DFT results

compound	symmetry	case	method	remark	atomic volume [Å^3/atom]	measured
HgCdS2	P3m1	+0.75% biaxial strain parallel to (0001)	Stillinger-Weber (force field)	-	25	-
Zn2YbSb2	P-3m1	-	PET-OMat-S (machine-learned potential)	doubtful: it relaxed to a cell whose proportions differ from the given one's by over 8%	25	-
AgCaAs	P63/mmc	-	DFT-PBEsol	-	22	AgCaAs (P-62m): volume 21.32 Å³/atom (diffraction)
GaAlCu2O4	Imm2	-	DFT-PBEsol	-	10	-
Al3NiRu2	Cmmm	+0.75% biaxial strain parallel to (001)	DFT-PBEsol	-	13	-
AlScYN3	Imm2	-	PET-OMat-S (machine-learned potential)	-	12	-
NaNb4O5F	P4/mmm	-	DFT-r2SCAN	-	13	-
Hg2STe	P3m1	+1% biaxial strain parallel to (0001)	AM05	-	31	-
HfSrO3	Cmcm	-	MACE-MPA-0 (machine-learned potential)	-	14	-
NaKSeO4	P-3m1	-	MACE-MPA-0+D3(BJ) (machine-learned potential)	-	15	-
4H-Si	P63/mmc	-	DFT-PBE	-	20	Si (Fd-3m): volume 20.02 Å³/atom (diffraction)
IrPtGeSi	Pm	-3% biaxial strain in the (001) plane	DFT-PBE	-	15	-
AlInSb2	R3m	-	PET-MAD-S 1.6+D3(BJ) (machine-learned potential)	-	32	-
Sn2S3Se	Ima2	+1% biaxial strain in the (001) plane	PET-OMat-S (machine-learned potential)	-	26	-
SnAlCu3Ag3	Pm	-	DFT-r2SCAN	-	16	-
LiNaC2	C2/c	+0.75% biaxial strain parallel to (001)	MACE-MPA-0 (machine-learned potential)	-	15	-